Formula; Symmetry; Case; Theory; Remark; Result; measured
Sr2CuInO3S; P4/nmm, no. 129; -; DFT (r2SCAN); -; hole effective mass (harmonic mean over directions) 1.148 m_0; -
YAl2N3; Imm2, no. 44; -; PET-OMat-S+D3(BJ) (machine-learned potential); -; formation energy per atom -1.5 eV/atom; -
VBrCl; P3m1, no. 156; -; HSE06+D3(BJ); not the ground state; calculated bandgap energy 3.8 eV; -
β′-MoO3; P21/c, no. 14; +2% biaxial strain in the (001) plane; DFT (PBEsol); -; atomic volume 14 Å³ per atom; unstrained MoO3 (P21/c): volume = 13.34 Å³/atom (diffraction)
KNa2VO4; I-42m, no. 121; at 5 GPa; hybrid DFT (HSE06); -; calculated bandgap energy 5.7 eV; -
Pd2Ga3; P-3m1, no. 164; -; optB88-vdW; -; calculated bandgap energy 0.0 eV; -
In3AlNAs3; Cm, no. 8; -; hybrid DFT (HSE06); -; atomic volume 23 Å³ per atom; -
ordered Cs0.4Li0.6At; C2/m, no. 12; +3.6% biaxial strain in the (100) plane; hybrid DFT (HSE06); -; "longest At bond length in the first coordination shell 2.912 Å; relative change in the (100) interplanar spacing -3.094 %"; -